We ran HSE03 on TiAg3 (P6_3/mmc) (-1% biaxial strain in the (0001) plane) and found that its density of states within about 0.2 eV of the Fermi energy is 0.495 states/eV per atom, its spin polarization near the Fermi level is 18.19 % and its maximum site-projected spin moment is 1.502 Bohr magnetons.

We ran HLE16 on Cs2SeCl4Br2 (I4/mmm) and found that its conduction-band effective mass is 1.06 m_0.

We ran PBEsol+D3 on MgCdHgTe3 (P3m1) (remark: doubtful: it includes the strain energy of another functional's geometry) and found that its formation enthalpy is -0.37 eV/atom.

We ran PBEsol+DMFT on LaCo2Al (R-3m) (on the lattice of LaPd2Al) and found that its largest screened d-shell local moment in the paramagnetic phase is 0.548 Bohr magnetons, its maximum short-time (τ = 0) d-shell moment is 1.513 Bohr magnetons and its quasi-particle mass in units of the bare band mass is 1.788.

We ran Stillinger-Weber (force field) on hexagonal gallium nitride and found that its average volume per atom is 11.5 Å3/atom. When GaN (P63mc) is measured, the volume is 11.52 Å³/atom (diffraction).

When Ca3Al4Zn2 (P-62m) is calculated with PBEsol+SOC (remark: doubtful: it includes the strain energy of another functional's geometry), the formation enthalpy is -0.26 eV/atom.

We ran PBEsol+DMFT on CuAgB2Se4 (P-1) and found that its largest screened d-shell local moment in the paramagnetic phase is 0.009 Bohr magnetons, its maximum short-time (τ = 0) d-shell moment is 0.459 Bohr magnetons and its quasi-particle mass in units of the bare band mass is 1.004.

When Mn2NiSi (P4/mmm) is calculated with PBEsol+SOC, the density of states within about 0.2 eV of the Fermi energy is 0.921 states/eV per atom, the maximum site-projected spin moment is 1.862 Bohr magnetons and the maximum magnitude of the site-projected orbital moment is 0.011 Bohr magnetons.

We ran r2SCAN+rVV10 on Ni2S (Cmcm) and found that its density of states within about 0.2 eV of the Fermi energy is 0.913 states/eV per atom.

When ZrTi3Si4 (Cm) is calculated with r²SCAN, the d_min(Zr–first shell) is 2.621 angstrom and the distance from zirconium to the furthest atom in its first coordination sphere is 2.875 angstrom.

When SrNiAgGa (R3m) (on the lattice of SrNiCuGa) is calculated with PBEsol, the lowest optical phonon frequency at Γ (imaginary shown as negative) is 95.99 cm-1.

When In6P3BiSb2 (P3m1) is calculated with PBEsol, the lowest optical phonon frequency at Γ (imaginary shown as negative) is 19.25 cm-1.

We ran PBEsol on SrPb2Se3 (P-3m1) and found that its hole effective mass (harmonic mean over directions) is 0.242 m_0, its arithmetic mean of the Voigt and Reuss shear moduli is 28.26 GPa, its E_Hill is 71.52 GPa, its C11 is 85.84 GPa and its C12 is 26.04 GPa.

When Ba4SrO5 (I4/m) is calculated with rigid-ion Morse (force field), the C44 is 18.64 GPa, the Poisson's ratio from the Hill-averaged bulk and shear moduli is 0.280, the longitudinal sound velocity vl (polycrystalline) is 4.127 km/s, the polycrystalline transverse sound velocity is 2.283 km/s and the ΘD (elastic) is 278.8 K.

We ran r2SCAN+D3(BJ) on Sn2SSeTe2 (P3m1) and found that its formation enthalpy is -0.27 eV/atom.

When Al4PAs2Sb (Pmm2) is calculated with GFN1-xTB (tight binding) (remark: without LO-TO splitting), the highest-frequency Γ mode without LO–TO splitting is 413 cm-1.

When GaAlB2Sb4 (Cm) is calculated with HSE06, the formation enthalpy is 0.15 eV/atom.

We ran PBEsol on Y3CuSnS7 (P63) (+3% biaxial strain in the (0001) plane) and found that its average volume per atom is 20.6 Å3/atom.

When Pd5SiP (P4/mmm) is calculated with PET-OMat-S (machine-learned potential), the average volume per atom is 14.8 Å3/atom.

When TiW2RuN2 (Imm2) is calculated with LDA, the calculated Eg is 0.00 eV.

When Nb2WCN2 (Pm) is calculated with PBEsol, the density of states within about 0.4 eV of the Fermi energy is 0.191 states/eV per atom.

We ran r²SCAN on HfMoS3Te (P3m1) (at 3 GPa) and found that its density of states within about 0.2 eV of the Fermi energy is 0.571 states/eV per atom.

We ran HSE06 on Cu6SnWSe4S4 (Imm2) (+2.4% biaxial strain in the (010) plane, other dimensions held) and found that its calculated Eg is 1.32 eV.

When Al2B3P4Sb (R3m) (on the lattice of Al2B3P4As) is calculated with HSE06, the calculated Eg is 0.81 eV.

When NaLi2TaSSe3 (Cm) is calculated with SG4, the orientationally averaged electronic relative permittivity εr,∞ is 2.948 and the long-wavelength refractive index n∞ averaged over polarisation directions is 1.717.

When BaMg2O3 (Immm) (at 4 GPa) is calculated with WC, the average volume per atom is 12.9 Å3/atom.

When VIr3 (Pm-3m) is calculated with MS-B86bl, the density of states within about 0.2 eV of the Fermi energy is 0.491 states/eV per atom and the average Fermi velocity is 5.190 10⁵ m/s.

When Ti6Al2O (P-3m1) (on the lattice of Ti6In2O) is calculated with MACE-MPA-0 (machine-learned potential) (remark: without LO-TO splitting), the highest-frequency Γ mode without LO–TO splitting is 426 cm-1.

When TaTi2N3 (P6_3mc) (on the lattice of TaW2N3) is calculated with HSE06, the density of states within about 0.4 eV of the Fermi energy is 0.265 states/eV per atom, the spin polarization near the Fermi level is -19.66 % and the maximum site-projected spin moment is 0.350 Bohr magnetons.

When Mo3Ni (Pm-3n) is calculated with r²SCAN, the calculated density is 10.05 g/cm³, the average distance from each atom to its closest neighbor is 2.500 angstrom, the lattice parameter a is 4.857 angstrom and the Mo-site bond length averaged over the 14 nearest neighbours is 2.822 angstrom.

When Al2PSb (R3m) is calculated with r²SCAN, the average volume per atom is 24.8 Å3/atom.

When CaAg4Au (R3m) is calculated with HSE06, the formation enthalpy is -0.23 eV/atom.